First-principles data

AlIn3O6 (R3), neutral lithium interstitial, 40-atom supercell
functional: PBEsol
computed widest DOS gap near the Fermi level E_F: 1.720 eV
computed energy gap between occupied and unoccupied states: 0.000 eV

antimony selenide iodide (Pnma), tellurium on the iodine site, site fraction 1/8
functional: LDA
computed widest DOS gap near the Fermi level E_F: 0.865 eV
computed energy gap between occupied and unoccupied states: 0.000 eV
observed: undoped SbSeI (Pnma): band gap = 1.7 eV (powder, diffuse reflectance)

Ge5SiN8 (I-4), neutral oxygen interstitial, 28-atom supercell
functional: PBEsol
computed widest DOS gap near the Fermi level E_F: 1.828 eV
computed energy gap between occupied and unoccupied states: 1.828 eV

calcium metastannate (R-3)
functional: HSE06@PBE
computed widest DOS gap near the Fermi level E_F: 4.741 eV
computed energy gap between occupied and unoccupied states: 4.741 eV
observed: band gap = 4.4 eV (powder, optical absorption)

Al8Se7S (Cm), lead on the aluminum site (site 8 of 8), site fraction 1/16
functional: r2SCAN
computed widest DOS gap near the Fermi level E_F: 0.640 eV
computed energy gap between occupied and unoccupied states: 0.000 eV

Mo2S3Se (Imm2), W substituting for Mo (next to 2 S and 4 Se), 1 in 8
functional: HSE06@PBE
computed widest DOS gap near the Fermi level E_F: 1.225 eV
computed energy gap between occupied and unoccupied states: 1.225 eV
observed: Mo2S3Se (alloy, P63/mmc): optical gap = 1.79 eV (1 layer, photoluminescence)

rutile germanium(IV) oxide (P4_2/mnm)
functional: HSE06@PBE
computed widest DOS gap near the Fermi level E_F: 3.428 eV
computed energy gap between occupied and unoccupied states: 3.428 eV
observed: optical gap = 5.35 eV (rutile, direct-allowed transition)

SnPb3O4 (I4mm), Sb substituting for Sn, 1 in 4
functional: rVV10
computed widest DOS gap near the Fermi level E_F: 0.818 eV
computed energy gap between occupied and unoccupied states: 0.000 eV

YAlO3 (R32)
functional: mBJ
computed widest DOS gap near the Fermi level E_F: 5.876 eV
computed energy gap between occupied and unoccupied states: 5.876 eV

Ga2AlN3 (P3m1)
functional: HSE06@PBE
computed widest DOS gap near the Fermi level E_F: 3.705 eV
computed energy gap between occupied and unoccupied states: 3.705 eV
observed: Ga2AlN3 (alloy, P63mc): band gap = 4.09 eV (film, photoluminescence peak)

GeBiSbTe4, ultrathin sheet
functional: PBEsol
computed widest DOS gap near the Fermi level E_F: 0.290 eV
computed energy gap between occupied and unoccupied states: 0.290 eV

Al2PAs (P3m1), sulfur on the phosphorus site (site 3 of 3), site fraction 1/12
functional: r²SCAN+D3(BJ)
computed widest DOS gap near the Fermi level E_F: 1.340 eV
computed energy gap between occupied and unoccupied states: 0.000 eV

WNbCsO6 (Imma), neutral tungsten vacancy defect, 36-atom supercell
functional: PBE0
computed widest DOS gap near the Fermi level E_F: 1.994 eV
computed energy gap between occupied and unoccupied states: 1.078 eV
total magnetic moment per cell: 6 μ_B
maximum spin magnetic moment on a single atom: 0.751 μ_B
observed: undoped WNbCsO6 (alloy, Fd-3m): band gap = 3.5 eV (diffuse reflectance)

tetraaluminium tricarbide (C2/m), ε_biaxial = +1.2%, strain plane (11-20)
functional: LDA
computed widest DOS gap near the Fermi level E_F: 1.323 eV
computed energy gap between occupied and unoccupied states: 1.323 eV
observed: unstrained Al4C3 (R-3m): band gap = 2.0 eV (approximate value)

Ge3Sn3N8 (C2), antimony on the germanium site (site 1 of 2), site fraction 1/6
functional: PBEsol
computed widest DOS gap near the Fermi level E_F: 0.225 eV
computed energy gap between occupied and unoccupied states: 0.000 eV

MoWO6 (P4mm), neutral molybdenum vacancy defect, 32-atom supercell
functional: rev-vdW-DF2
remark: doubtful: the moment doesn't fit the electron count, so bands are partly filled on this k-mesh
computed widest DOS gap near the Fermi level E_F: 0.889 eV
computed energy gap between occupied and unoccupied states: 0.000 eV